Ni₂PAsS₂ (P2₁) / GGA-PBE / cell length a: 5.629 Å / b lattice parameter: 5.632 Å / cell length c: 5.636 Å / volumetric mass density: 5.342 g/cm³ / average nearest-neighbor distance ⟨d_NN⟩: 2.263 Å / conventional unit-cell parameter β: 90.20 °
cubic double perovskite Ba₂YTaO₆, substitutional Sn impurity at the Ta site, 1 in every 4 substituted / GGA-PBE / cell length a: 8.550 Å / average distance from the dopant site to its 6 nearest neighbors: 2.087 Å / relative change in mean atomic volume: 0.796 %
Cs₂PbCdCl₆ (P4/mmm), substitutional S impurity at the Cl site (next to 1 Cd and 1 Pb), 1 in every 24 substituted / GGA-PBE / cell length a: 7.758 Å / cell length c: 5.612 Å / average distance from the dopant site to its 2 nearest neighbors: 2.650 Å / relative change in mean atomic volume: -0.184 %
Mg2CdZn3O6 (P3m1) / GGA-PBEsol / cell length a: 3.051 Å / cell length c: 15.03 Å
PaN (Fm-3m), substitutional Y impurity at the Pa site, 1 in every 27 substituted / r²SCAN / cell length a: 4.941 Å / average distance from the dopant site to its 6 nearest neighbors: 2.463 Å / relative change in mean atomic volume: -0.237 %
B2 MgSc (Pm-3m) / r²SCAN / cell length a: 3.598 Å; vs expt.: a = 3.597 Å (experiment quoted from Pearson's Handbook)
C49 TiSi₂ (Cmcm), substitutional Ge impurity at the Si site (12-fold site), 25% Ge substitution / GGA-PBEsol / cell length a: 3.541 Å / b lattice parameter: 13.60 Å / cell length c: 3.578 Å / average distance from the dopant site to its 12 nearest neighbors: 2.800 Å / relative change in mean atomic volume: 3.119 %
SiC (I-4m2), +1% biaxial strain in the (001) plane / GGA-PBEsol / cell length a: 3.113 Å / cell length c: 4.337 Å
CdZnTe₂ (Pmm2) / GGA-PBE / cell length a: 4.512 Å / b lattice parameter: 4.512 Å / cell length c: 19.32 Å
Cd3SeTe2 (Imm2) / GGA-PBEsol / cell length a: 4.488 Å / b lattice parameter: 13.45 Å / cell length c: 6.320 Å / volumetric mass density: 5.844 g/cm³ / average nearest-neighbor distance ⟨d_NN⟩: 2.690 Å / shortest nearest-neighbor distance: 2.633 Å
Ga₇AlN₈ (Cm) / r²SCAN / cell length a: 10.32 Å / b lattice parameter: 6.346 Å / cell length c: 7.539 Å
Ni3Al5 (C2/m), Cd substituting for Al (next to 7 Al and 5 Ni), 1 in 20 / GGA-PBEsol / cell length a: 9.350 Å / b lattice parameter: 5.449 Å / cell length c: 4.418 Å / average distance from the dopant site to its 12 nearest neighbors: 2.714 Å / relative change in mean atomic volume: 1.344 %
VB₂ (Cmmm) / GGA-PBEsol / cell length a: 2.982 Å / b lattice parameter: 5.164 Å / cell length c: 2.986 Å / volumetric mass density: 5.241 g/cm³ / average nearest-neighbor distance ⟨d_NN⟩: 1.907 Å / average distance between V and its 12 nearest neighbours: 2.279 Å; vs expt.: VB2 (hexagonal, P6/mmm): density = 5.1 g/cm³ (X-ray)
SiGe (Pmma), biaxially strained by +3% in the (010) plane ({110} in cubic notation) / GGA-PBEsol / cell length a: 4.044 Å / b lattice parameter: 3.882 Å / cell length c: 5.720 Å
SrCaW₂O₈ (I-4) / GGA-PBE / cell length a: 5.411 Å / cell length c: 11.83 Å
NbMo₃S₈ (P-6m2) / PBE+D3(BJ) / cell length a: 3.186 Å / cell length c: 23.98 Å
WMoN₂ (Pmm2) / GGA-PBE / cell length a: 2.869 Å / b lattice parameter: 2.875 Å / cell length c: 4.983 Å
MgCdSTe (Pmm2) / GGA-PBEsol / cell length a: 4.341 Å / b lattice parameter: 4.330 Å / cell length c: 6.014 Å / volumetric mass density: 4.353 g/cm³ / average nearest-neighbor distance ⟨d_NN⟩: 2.574 Å / average distance between Te and its 4 nearest neighbours: 2.760 Å
VMn₂Al (Fm-3m), substitutional Ni impurity at the Al site, 12.5% Ni substitution / r²SCAN (remark: doubtful) / cell length a: 6.039 Å / average distance from the dopant site to its 8 nearest neighbors: 2.573 Å / relative change in mean atomic volume: -0.972 %
Zn₄SeS₃ (P-43m), substitutional Fe impurity at the Zn site, 1 in every 16 substituted / GGA-PBEsol / cell length a: 5.424 Å / average distance from the dopant site to its 4 nearest neighbors: 2.319 Å / relative change in mean atomic volume: -0.251 %
GeSiC₂ (P-4m2) / GGA-PBE / cell length a: 3.185 Å / cell length c: 4.498 Å
beta-LiGaO₂ / GGA-PBEsol / cell length a: 5.401 Å / b lattice parameter: 6.370 Å / cell length c: 5.016 Å / volumetric mass density: 4.182 g/cm³ / average nearest-neighbor distance ⟨d_NN⟩: 1.879 Å / average distance between O and its 4 nearest neighbours: 1.916 Å; vs expt.: a = 5.402, b = 6.372, c = 5.007 Å (orthorhombic wurtzite-like, 300 K, Pna21 setting, on the paper's own axes), density = 4.175 g/cm³ (orthorhombic)
CsCdF₃ (R-3m), at a (111) biaxial strain of +3%, indices referred to the ordered structure's axes / GGA-PBE / cell length a: 6.640 Å / cell length c: 7.685 Å
TiV₃O₈ (Cmmm), substitutional P impurity at the O site (site 3 of 3), 1 in every 16 substituted / r²SCAN / cell length a: 6.299 Å / b lattice parameter: 7.495 Å / cell length c: 5.743 Å / average distance from the dopant site to its 3 nearest neighbors: 2.340 Å / relative change in mean atomic volume: 14.17 %
TiRuIr₂O₈ (Pmmm), substitutional N impurity at the O site (next to 2 Ir and 1 Ru), 1 in every 16 substituted / GGA-PBE / cell length a: 3.114 Å / b lattice parameter: 6.461 Å / cell length c: 6.452 Å / average distance from the dopant site to its 3 nearest neighbors: 1.917 Å / relative change in mean atomic volume: 0.136 %
chalcopyrite CuInS2 (I-42d), Si substituting for In, 12.5% Si / GGA-PBEsol / cell length a: 5.461 Å / cell length c: 11.02 Å / average distance from the dopant site to its 4 nearest neighbors: 2.209 Å / relative change in mean atomic volume: -1.308 %
Al₄PAs₂Sb (R3m) / GGA-PBEsol / cell length a: 4.064 Å / cell length c: 39.90 Å
YCo₂Ge₂ (I4/mmm), substitutional Fe impurity at the Co site, 1 in every 10 substituted / GGA-PBEsol / cell length a: 3.911 Å / cell length c: 9.988 Å / average distance from the dopant site to its 4 nearest neighbors: 2.295 Å / relative change in mean atomic volume: 0.144 %
Cd₂HgZnS₄ (P3m1), substitutional Al impurity at the Hg site, 1 in every 4 substituted / GGA-PBEsol / cell length a: 4.031 Å / cell length c: 13.25 Å / average distance from the dopant site to its 4 nearest neighbors: 2.301 Å / relative change in mean atomic volume: -0.569 %
FePI (Pmn2₁) / GGA-PBEsol / cell length a: 3.543 Å / b lattice parameter: 5.105 Å / cell length c: 5.860 Å
willemite-II Si₃N₄ / DFT-LDA / cell length a: 6.426 Å
NbMoSe₃Te (P3m1) / r2SCAN+D3(BJ) / cell length a: 3.430 Å / cell length c: 13.22 Å